Calculated properties

- Cd2HgF6 (space group P-3m1), Cu substituting for Cd, 1 in 8: PET-OMat-S (machine-learned potential) substitution energy 2.66 eV
- ordered ZnS0.8Se0.2 (space group Cm, no. 8): GGA-PBEsol (remark: without LO-TO splitting) top optical phonon 333 cm-1
- GaPO4 (100) (space group I-4, no. 82), film thickness 9.9 Å: GGA-PBE electron affinity 5.19 eV
- ordered Ga1.5Al0.5O3 (space group R3, no. 146), Hg(Al), on 1 of 4 sublattice sites: MACE-MPA-0 (machine-learned potential) substitution energy 8.96 eV
- YSc4Al3N8 (space group Pm, no. 6): GGA-PBEsol mean distance from Al to its 6 nearest neighbours 2.141 Å
- zinc-blende CdS (110) (space group F-43m, no. 216), film thickness 4.2 Å: GGA-PBEsol ionization energy 5.96 eV; vs observed: CdS (phase not stated): ionisation energy = 6.7 eV (single crystal, (110) face, 1x1 surface)
- Pd2Cu3 (space group R-3m), (10-11) surface, 7.0 Å film: GGA-PBE density of states within about 0.2 eV of the Fermi level 0.847 states/eV per atom
- hexagonal WC, Cl(C), on 1 of 18 sublattice sites: PET-OMat-S (machine-learned potential) substitution energy 4.00 eV
- Mg6SiSnGe (space group Imm2): GGA-PBE (remark: doubtful: it includes the strain energy of another functional's geometry) energy of formation -0.19 eV/atom
- SnO (space group Pmn21, no. 31), 2D sheet, 2 layers thick: HSE06@PBE ionization energy 5.78 eV; vs observed: SnO (P4/nmm): ionisation energy = 4.65 eV (film, p-type, measured in air, photoelectron spectroscopy in air)
- AgAl (space group R-3m, no. 166), neutral Ag(Al), supercell of 32 atoms: GGA-PBE density of states within about 0.4 eV of the Fermi level 0.334 states/eV per atom
- TiVFe2 (space group P4/mmm, no. 123), Sc(Ti), biaxial ε_∥ = +1% on (001), 12.5% Sc: AM05 density of states within about 0.4 eV of the Fermi level 0.919 states/eV per atom, spin polarisation near the Fermi level 31.56 %, net spin moment of the cell 4.79 μB, largest spin moment on one atom 0.471 μB
- Ga3Al4As7 (space group Cm, no. 8), Zn(Ga) (site 2 of 3), on 1 of 9 sublattice sites: GGA-PBE (remark: doubtful) substitution energy 0.75 eV
- ordered Hf0.5Zr0.5Se2 (space group P21/m, no. 11): HSE06@PBE calculated band gap 0.92 eV
- ordered Mg0.75Zn0.25S (11-20) (space group P-6m2, no. 187), film thickness 4.2 Å: GGA-PBEsol surface energy 0.50 J/m2
- InGaAsSb (space group P3m1), (11-20) surface, 6.4 Å film: GGA-PBEsol electron affinity 4.57 eV
- rutile VO2 (space group P42/mnm, no. 136): GGA-PBEsol volume 9.6 Å³/atom; vs observed: volume = 9.77 Å³/atom (diffraction)
- ε-InSe, Si(In) (site 2 of 2), on 1 of 16 sublattice sites: PBE+D3(BJ) calculated gap between filled and empty levels 0.000 eV
- ordered Ge0.5Si0.5O2 (110) (space group C2221, no. 20), film thickness 10.2 Å: GGA-PBE (remark: doubtful: a label or description may not fit the structure that was computed) surface energy 0.99 J/m2
- Ni2SbPS6 (space group P31m, no. 157): PBE0 calculated gap between filled and empty levels 0.000 eV, largest spin moment on one atom 1.174 μB
- ordered InP0.5As0.5 (11-20) (space group R3m, no. 160), film thickness 6.4 Å: MACE-MPA-0+D3(BJ) (machine-learned potential) surface energy 0.72 J/m2
- rock-salt MgS (001), film thickness 10.4 Å: GGA-PBEsol ionization energy 5.63 eV
- NiCu (space group P-6m2, no. 187), Pt(Ni), on 1 of 18 sublattice sites: GGA-PBE net spin moment of the cell 1.437 μB, largest spin moment on one atom 0.167 μB
- AlB2-type HfB2 (space group P6/mmm, no. 191), vanadium at the hafnium position, on 1 of 8 sublattice sites: LDA density of states within about 0.4 eV of the Fermi level 0.173 states/eV per atom